Within DFT (LDA), LuGaO3 (Imma) (remark: doubtful) is found to have a direction-averaged hole mass m_h (harmonic mean) of 1.327 mₑ.

Ta₂NbIr₃Ga₃ (No. 38) was studied in DFT (r2SCAN), where its formation energy per atom equals -0.63 eV/atom.

Within rVV10, C2H6Zn (P21/c) is found to have an electron effective mass m* of 1.08 mₑ.

WV₂S₂Se₄ (No. 8) was studied in r²SCAN+D3(BJ), where its volume equals 19.0 Å³/atom.

D024 ZrPd3 (P63/mmc) was studied in optPBE-vdW, where its volume equals 16.5 Å³/atom. Measurements on it find a volume of 15.74 Å³/atom (diffraction).

Within HISS, TaZrW₂C₄ (No. 10) is found to have a density of states within about 0.2 eV of the Fermi energy of 0.248 states/eV per atom.

Within hybrid DFT (HSE06), Sr₃Y₂MoO₉ (No. 164) is found to have a formation energy per atom of -2.96 eV/atom.

Within DFT (PBEsol), Ni₂AgCu₅ (No. 12) (under biaxial strain of +2% in the (010) plane) is found to have a net magnetization of 0.00 μB per atom.

Ga4Al3P3Sb4 (R3m) was studied in DFT (LDA) (remark: doubtful: it includes the strain energy of another functional's geometry), where its formation energy per atom equals -0.20 eV/atom.

Within HSE06@PBE, PbSb2O6 (P-31m) (+1.5% uniaxial strain along [1-100], other dimensions held) is found to have a computed band gap of 2.99 eV. In the lab, unstrained PbSb2O6 (P-31m) shows a band gap of 3.54 eV (powder, UV-vis diffuse reflectance).

InGa4P2As3 (Imm2) (-3% uniaxial strain along [010]) was studied in SG4, where its direction-averaged hole mass m_h (harmonic mean) equals 0.289 mₑ.

Within DFT (r2SCAN), Ni₂MnTaO₆ (No. 146) is found to have a net magnetization of 0.40 μB per atom.

Within rSCAN, Hf3Ti3CoSb2 (P-62m) is found to have a volume of 18.9 Å³/atom.

Within SevenNet-0 (machine-learned potential), PbCdTe2 (C2/m) is found to have a bulk modulus of 37 GPa.

Within DFT (PBEsol), CsRbH2Cl4 (I422) (at 0.5 GPa) is found to have a volume of 26.4 Å³/atom.

Within rev-vdW-DF2, carbon dioxide (No. 136) (P41212 starting geometry) is found to have a formation energy per atom of -1.38 eV/atom.